Computed values

compound  space group  system  method  calculated E_gap [eV]  expt.
TaV2C3  P-62c, No. 190  -  GGA-PBE  0.00  -
In4GaAs2Sb3  Cm  -  HSE  0.17  -
ZrSSe  P3m1, No. 156  -  LDA  0.24  ZrSSe (P-3m1): band gap = 1.46 eV (single crystal, n-type, approximate)
Ba2ZrTiO6  P4/mmm, No. 123  -  rSCAN  2.66  Ba2ZrTiO6 (alloy, Pm-3m): band gap = 3.3 eV (diffuse reflectance)
thortveitite-type Mg2As2O7(110)  C2/m, No. 12  5.2-Å-thick slab  GGA-PBE  3.11  -
GaAl2P3  Cc, No. 9  -  HSE06@PBE  2.36  -
orthorhombic RuB2(100)  -  14.2-Å-thick slab  GGA-PBE  0.00  bulk RuB2 (orthorhombic layered, puckered boron honeycomb, Pmmn): band gap = 0 eV (metallic, no gap)
Na3I2Cl  C2/c, No. 15  -  HSE06@PBE  4.62  -
InSbSTe2  R3m, No. 160  two-dimensional structure, 1L nanosheet  r²SCAN+D3(BJ)  0.64  -
TaAsCl  R3m, No. 160  two-dimensional structure, 3-layer-thick film  r²SCAN  0.00  -
NaMgF3  Pnma, No. 62  -  PBE0@PBE  9.96  -
Ga2AlSb3  Imm2  (100) surface, 8.8 Å film  GGA-PBE  0.70  -
Ga2AlAs3(11-20)  P3m1, No. 156  6.0-Å-thick slab  GGA-PBEsol  0.19  -
ordered Cd0.5Hg0.5S  -  slab model of the (11-20) surface, around 8 angstroms thick, outermost sulfur swapped out for tellurium  rSCAN  1.75  -
TiSi  Cmmm  (100) surface, 14.5 Å film  GGA-PBE  0.00  bulk TiSi (Pnma): band gap = 0 eV (metallic, no gap)
rutile-type ZrO2(100)  P42/mnm, No. 136  9.7-Å-thick slab  LDA  3.95  bulk ZrO2 (phase not stated): band gap = 5.6 eV (nominal reported gap)
RbCl  Pm-3m  (110) surface, 13.7 Å film  PBE+D3(BJ)  4.34  bulk RbCl (Fm-3m): band gap = 8.3 eV
AlIn2GaSe4  -  two-dimensional structure  HSE  2.43  -
LiGaS2(110)  I-42d, No. 122  6.0-Å-thick slab  HSE06@PBE  3.78  bulk LiGaS2 (Pna21): band gap = 4.15 eV
ScGa3O6  R-3, No. 148  -  optB88-vdW  3.55  -
Al2AsBi(11-20)  P3m1, No. 156  8.5-Å-thick slab  HSE  1.50  -
GaAlAsP  I212121, No. 24  -  HSE06@PBE  2.12  -
δ-Ni2Al3(0001)  P-3m1, No. 164  4.9-Å-thick slab  LDA  0.00  -
Ga2TeSe  P63mc  -  r²SCAN+D3(BJ)  0.86  GaTe0.5Se0.5 (alloy, monoclinic, C2/m): band gap = 1.8 eV (nanostructure, photoluminescence)
ordered W0.5Mo0.5(010)  Cmmm, No. 65  4.5-Å-thick slab  optB88-vdW  0.00  -
wurtzite ZnTe  P63mc, No. 186  -  r²SCAN+D3(BJ)  1.96  ZnTe (P63mc): band gap = 2.3 eV (nanostructure, micro-photoluminescence of single nanowires at room temperature)
LiBeIrCu(110)  F-43m, No. 216  9.8-Å-thick slab  GGA-PBE  0.00  -
zincblende HgSe  -  -  HSE  0.00  band gap = 0.0 eV (zero-gap material)
InGa2As3  P3m1  -  GGA-PBE  0.00  -
CaF2  -  slab model of the (010) surface, around 8 angstroms thick, outermost fluorine swapped out for bromine  PBE0@PBE  4.65  -
Ge2Sb2Te5(100)  P-1, No. 2  10.2-Å-thick slab  LAK  0.20  bulk Ge2Sb2Te5 (alloy, P-3m1): optical gap = 0.5 eV (optical absorption edge)
In4AsP2Sb  P-42m, No. 111  -  r²SCAN  0.17  -